Formula & Symmetry & Case & lab value & Method & Remark & Calculated E$_{g}$^dir [eV] \\
\hline
antifluorite Na2S & Fm-3m & +1% biaxial strain in the (001) plane & - & GW (G₀W₀@PBEsol) & - & 4.152 \\
2H-zinc sulfide & - & - & band gap 3.91 eV (2H, 2 K, gap at Gamma) & GLLB-SC & - & 3.839 \\
wurtzite boron phosphide & P6$_{3}$mc & - & BP (F-43m): smallest direct gap 4.25 eV (film, photo- and electroreflectance) & HSE06 & - & 3.669 \\
zinc-blende AlAs & F-43m & -0.8% biaxial strain in the (111) plane & unstrained AlAs (zinc blende, F-43m): smallest direct gap 2.9 eV (photoresponse of surface barrier contact) & GW (G₀W₀@PBE) & - & 2.993 \\
ZrSiC$_{2}$ & P3m1 & - & - & B3LYP & - & 1.980 \\
GaAlN2 & P4/mmm & -1.2% biaxial strain in the (001) plane & - & PBEsol+D3 & - & 2.341 \\
PbPdHf & F$\bar{4}$3m & constrained to the HfPdSn lattice & - & GW (G₀W₀@PBE) & - & 1.492 \\
AlYN$_{2}$ & P3m1 & +3% isotropic strain within the (0001) plane & - & HSE06@PBE & - & 2.946 \\
brucite MgH$_{2}$O$_{2}$ & - & - & - & HSE06@PBE & - & 6.370 \\
PtScSb & F$\bar{4}$3m & constrained to the ScNiSb lattice & - & r2SCAN & - & 2.021 \\
AlScN$_{2}$ & R$\bar{3}$m & - & - & PBEsol+SOC & - & 1.455 \\
3C-silicon carbide & - & uniaxial [001] strain of +2% & unstrained SiC (3C, F-43m): smallest direct gap 5.8 eV (X5v-X1c critical point transition, assigned with band calculation, reflectivity) & HSE06@PBE & - & 5.721 \\
rock-salt lead sulfide & - & - & smallest direct gap 0.41 eV (rocksalt, 300 K) & PBEsol+SOC & doubtful: the gap is so narrow that the bands may be crossed or inverted & 0.120 \\
rock-salt calcium sulfide & Fm$\bar{3}$m & at a pressure of 1 GPa & CaS (NaCl structure, Fm-3m) at ambient pressure: smallest direct gap 5.34 eV (2 K, at X) & GW (G₀W₀@PBE) & - & 4.914 \\
lead titanate & P4mm & (001) biaxial strain, ε$_{∥}$ = +3%, ε$_{⊥}$ = 0 & - & PBEsol & - & 2.145 \\
cesium auride & Pm$\bar{3}$m & +2.4% isotropic strain within the (110) plane & - & GW (G₀W₀@PBE) & - & 2.462 \\